DFT results

1. ordered In0.25Ga0.25Al0.5N (Cm): DFT-PBE calculated widest gap near the Fermi level 1.592 eV, calculated gap between filled and empty levels 1.592 eV
2. O6 Si2 Ti1 (C222), neutral O vacancy (next to 2 Si), 36-atom cell: DFT-PBEsol calculated widest gap near the Fermi level 3.666 eV, calculated gap between filled and empty levels 3.666 eV
3. ordered Cd0.5Hg0.5S0.5Se0.5 (P3m1), neutral Se-on-Hg antisite defect, 36-atom cell: DFT-HSE06 calculated widest gap near the Fermi level 1.051 eV, calculated gap between filled and empty levels 1.051 eV
4. ordered Hf0.75Zr0.25O2 (I-42m): PBE0 calculated widest gap near the Fermi level 6.869 eV, calculated gap between filled and empty levels 6.869 eV
5. Al1 Ga1 In1 N3 (P3m1): DFT-r2SCAN calculated widest gap near the Fermi level 1.100 eV, calculated gap between filled and empty levels 1.100 eV
6. willemite-II Si3N4 (I-43d), Bi substituting for Si, 1 in 12: r²SCAN+D3(BJ) calculated widest gap near the Fermi level 1.792 eV, calculated gap between filled and empty levels 0.261 eV; vs lab value: undoped Si3N4 (amorphous): band gap = 5.0 eV (298 K)
7. Mg1 O3 Zn2 (I-4m2), neutral Mg-on-Zn antisite defect, under -2.4% of biaxial strain in the (001) plane, 30-atom cell: DFT-r2SCAN calculated widest gap near the Fermi level 2.119 eV, calculated gap between filled and empty levels 2.119 eV; vs lab value: Mg1 O3 Zn2 (alloy, P63mc): band gap = 3.99 eV (film, optical transmission)
8. silicon dioxide (SiO2) (I-4): HSE06@PBE calculated widest gap near the Fermi level 7.447 eV, calculated gap between filled and empty levels 7.447 eV; vs lab value: SiO2 (phase not stated): band gap = 9.0 eV (300 K)
9. Mg4ZrTiO8 (C2/m): rSCAN calculated widest gap near the Fermi level 3.418 eV, calculated gap between filled and empty levels 3.418 eV
10. Al1 As1 B1 Sb1 (P1): PBE0 calculated widest gap near the Fermi level 1.260 eV, calculated gap between filled and empty levels 1.260 eV
11. ordered K0.5Li0.5TaO3 (R3): HSE06@PBE calculated widest gap near the Fermi level 4.686 eV, calculated gap between filled and empty levels 4.686 eV
12. cubic BAs (F-43m), Ge substituting for As, 1 in 16: GFN1-xTB (tight binding) calculated widest gap near the Fermi level 1.142 eV, calculated gap between filled and empty levels 0.000 eV; vs lab value: undoped BAs (cubic, F-43m): band gap = 1.81 eV
13. ordered Sc0.8In0.2N (C2/m), C dopant on a N site (next to 6 Sc), 1 in 15: DFT-PBEsol calculated widest gap near the Fermi level 0.416 eV, calculated gap between filled and empty levels 0.000 eV
14. S5 Te1 Zn6 (P3m1), Sb dopant on a Zn site (site 2 of 6), 1 in 18: HSE06@PBE calculated widest gap near the Fermi level 1.018 eV, calculated gap between filled and empty levels 1.018 eV, net spin moment of the cell 1 μB, largest spin moment on one atom 0.261 μB
15. MgTe (F-43m), Se substituting for Te, 1 in 16: HSE06@PBE calculated widest gap near the Fermi level 3.016 eV, calculated gap between filled and empty levels 3.016 eV; vs lab value: undoped MgTe (F-43m): band gap = 3.5 eV (quoted in the Experimental column of Table 1)
16. gallium(II) telluride (GaTe), neutral Ga-on-Te antisite defect in a sheet, 36-atom cell: DFT-PBE calculated widest gap near the Fermi level 0.798 eV, calculated gap between filled and empty levels 0.000 eV
17. rock-salt CsCl (Fm-3m): DFT-PBEsol calculated widest gap near the Fermi level 4.878 eV, calculated gap between filled and empty levels 4.878 eV; vs lab value: CsCl (Pm-3m): band gap = 8.3 eV
18. Al2 In1 P3 (P3m1), Cd dopant on an In site, 1 in 4: AM05 calculated widest gap near the Fermi level 1.085 eV, calculated gap between filled and empty levels 0.000 eV
19. lanthanum yttriate (LaYO3) (P3m1), neutral O vacancy (4-fold site), 30-atom cell: DFT-HSE06 calculated widest gap near the Fermi level 3.715 eV, calculated gap between filled and empty levels 1.410 eV
20. Cd3 Se2 Te1 (Cmc21): HSE06@PBE calculated widest gap near the Fermi level 1.442 eV, calculated gap between filled and empty levels 1.442 eV
21. ordered Si0.5Ge0.5 (I-4m2), As dopant on a Ge site (next to 2 Ge and 2 Si), 16.7% As: SCAN calculated widest gap near the Fermi level 0.627 eV, calculated gap between filled and empty levels 0.000 eV; vs lab value: Si0.5Ge0.5 (alloy, amorphous): optical gap = 1.45 eV (film, hydrogenated a-Si,Ge:H, about 50 at.% Ge, glow discharge, Tauc plot)
22. ordered SnS1.25Se0.75 (P3m1), neutral Se-on-Sn antisite defect (site 2 of 4), 36-atom cell: PBE+D3(BJ) calculated widest gap near the Fermi level 0.598 eV, calculated gap between filled and empty levels 0.598 eV; vs lab value: undoped SnS1.25Se0.75 (alloy, P-3m1): optical gap = 1.71 eV (300 K, piezoreflectance)
23. ordered Cd0.2Zn0.8Se (Cm), I dopant on a Se site (site 5 of 5), 1 in 15: DFT-r2SCAN (remark: doubtful: the moment doesn't fit the electron count, so bands are partly filled on this k-mesh) calculated widest gap near the Fermi level 1.376 eV, calculated gap between filled and empty levels 0.000 eV; vs lab value: Cd0.2Zn0.8Se (alloy, zincblende, F-43m): band gap = 2.37 eV (film, 300 K, spectroscopic ellipsometry)
24. tetragonal lithium indate, neutral Li vacancy, under +1.2% of biaxial strain in the (001) plane, 32-atom cell: DFT-PBEsol calculated widest gap near the Fermi level 1.866 eV, calculated gap between filled and empty levels 0.000 eV; vs lab value: undoped LiInO2 (tetragonal, I41/amd): band gap = 4.0 eV (powder, UV-vis diffuse reflectance)
25. H4 N2 Se1 Zn1 (P21): DFT-PBEsol calculated widest gap near the Fermi level 2.432 eV, calculated gap between filled and empty levels 2.432 eV
26. NaCl-type calcium monoselenide: PBE0@PBE calculated widest gap near the Fermi level 3.843 eV, calculated gap between filled and empty levels 3.843 eV; vs lab value: band gap = 3.85 eV (NaCl structure, 2 K, indirect, X-Gamma)
27. InGa2Al3N6 (Cm), neutral Ga vacancy (site 1 of 2), 36-atom cell: PBE0@PBE calculated widest gap near the Fermi level 1.131 eV, calculated gap between filled and empty levels 0.927 eV, net spin moment of the cell 3 μB, largest spin moment on one atom 0.227 μB
28. As2 Ga3 P1 (P3m1): PBEsol0 calculated widest gap near the Fermi level 2.051 eV, calculated gap between filled and empty levels 2.051 eV
29. LiAgCl2 (R-3m), Mg substituting for Li, 1 in 7: DFT-PBE calculated widest gap near the Fermi level 2.252 eV, calculated gap between filled and empty levels 0.000 eV
30. W4S3Se5 (P3m1): DFT-HSE06 calculated widest gap near the Fermi level 1.309 eV, calculated gap between filled and empty levels 1.309 eV
31. vacancy-ordered double perovskite rubidium hexachloropalladate(IV) (Fm-3m), K dopant on a Rb site, 1 in 8: DFT-r2SCAN calculated widest gap near the Fermi level 1.425 eV, calculated gap between filled and empty levels 1.425 eV
32. defect chalcopyrite cadmium gallium sulfide (I-4): HSE06@PBE calculated widest gap near the Fermi level 3.176 eV, calculated gap between filled and empty levels 3.176 eV; vs lab value: band gap = 3.54 eV (photoconductivity response)